SnPb3Te4 in Pm-3m
functional: PBEsol
shear modulus (Hill average): 28.00 GPa
Young's modulus (Hill average): 69.79 GPa
highest zone-centre vibration of the computed cell: 85.96 cm⁻¹
energy of mixing from PbTe and SnTe in the Fm-3m structure: 5.096 meV/atom
Poisson's ratio (Hill average): 0.246
longitudinal speed of sound in a polycrystal: 3.244 km/s

RhAl in P63/mmc
functional: r2SCAN
resistivity at 300 K: 9.3 μΩ cm

AlTi2N in P6_3/mmc, hexagonal, under 5 GPa
functional: PW91
volume: 12.9 Å³ per atom

RuB2-type OsB2, (010) biaxial strain, ε = +2.4%
functional: PBEsol
volume: 9.3 Å³ per atom
measured: unstrained OsB2 (Pmmn): volume = 9.18 Å³/atom (diffraction)

AgMgSb in F-43m, cubic
functional: PBEsol
bulk modulus: 67 GPa

vacancy-ordered double perovskite TiCs2Cl6
functional: PET-OMAD-S (machine-learned potential)
volume: 29.3 Å³ per atom
measured: volume = 29.64 Å³/atom (diffraction)

CrB-type WB
functional: r2SCAN
volume: 10.3 Å³ per atom
measured: WB (I41/amd): volume = 10.27 Å³/atom (diffraction)

TiMoC in I41md
functional: r2SCAN
resistivity times mean free path, ρλ (in the basal plane): 13.26 10⁻¹⁶ Ω m²
resistivity times mean free path, ρλ (along c): 17.98 10⁻¹⁶ Ω m²
Poisson's ratio (Hill average): 0.340
longitudinal speed of sound in a polycrystal: 6.702 km/s
transverse speed of sound in a polycrystal: 3.303 km/s
elastic Debye temperature: 470.8 K

AlBN2 in R3m, rhombohedral, (0001) biaxial strain, ε = -1.5%
functional: PBEsol
mean electron effective mass: 0.40 electron masses

antifluorite K2Te, -1% uniaxial deformation along [001]
functional: PBEsol
remark: without LO-TO splitting
highest zone-center phonon frequency: 114 cm⁻¹

antifluorite Na2O, under 10 GPa
functional: PET-OMAD-S (machine-learned potential)
volume: 12.2 Å³ per atom
measured: Na2O (Fm-3m) at ambient pressure: volume = 14.25 Å³/atom (diffraction)

Na3OCl in Pm-3m, cubic, (001) biaxial strain, ε = +1.5%
functional: PBEsol
calculated band gap: 1.99 eV

AlB3N4 in P-4m2, tetragonal, (100) biaxial strain, ε = -0.75%
functional: PBEsol
longitudinal speed of sound in a polycrystal: 13.85 km/s
transverse speed of sound in a polycrystal: 8.484 km/s
elastic Debye temperature: 1471 K

zincblende AlP in F-43m, cubic, under 8 GPa
functional: WC
calculated band gap: 1.30 eV
measured: AlP (F-43m) at ambient pressure: band gap = 2.5 eV (4 K, excitonic edge of the indirect gap)

ordered Mg0.5Zn0.5Se in R-3m, rhombohedral, (0001) biaxial strain, ε = +1%
functional: GLLB-SC
calculated band gap: 1.22 eV

LiF in Fm-3m, cubic, +1.5% uniaxial deformation along [001]
functional: PBE
energy relative to the unstrained cell: 0.525 meV/atom
uniaxial stress, positive in tension: 1.293 GPa

Ti2CN in P-6m2
functional: PET-OMat-S (machine-learned potential)
volume: 11.7 Å³ per atom

rock-salt NaF in Fm-3m, -2% uniaxial strain along [110]
functional: PBE+D3
calculated band gap: 6.22 eV
measured: unstrained NaF (NaCl structure, Fm-3m): band gap = 11.6 eV

Sr3CaS4 in Pm-3m
functional: PET-OMAD-S (machine-learned potential)
bulk modulus: 53 GPa

Mo2Nb in P-3m1, trigonal
functional: PET-OMAD-S (machine-learned potential)
bulk modulus: 224 GPa

GaAlP2 in P3m1, -2% uniaxial strain along [0001]
functional: PET-OMat-S (machine-learned potential)
volume: 20.6 Å³ per atom

face-centered cubic Pb, under 4 GPa
functional: PET-OMAD-S (machine-learned potential)
bulk modulus: 61 GPa
measured: Pb (fcc (cF4), Fm-3m) at ambient pressure: bulk modulus = 42 GPa (powder, 300 K, energy-dispersive XRD in diamond-anvil cell)

Ag3Sb in Pmm2
functional: PBEsol
volume: 18.8 Å³ per atom
measured: volume = 18.93 Å³/atom (diffraction)

NbTa2N3 in P-6, hexagonal
functional: PBEsol
remark: doubtful
density of states within about 0.2 eV of the Fermi level: 0.105 states/eV per atom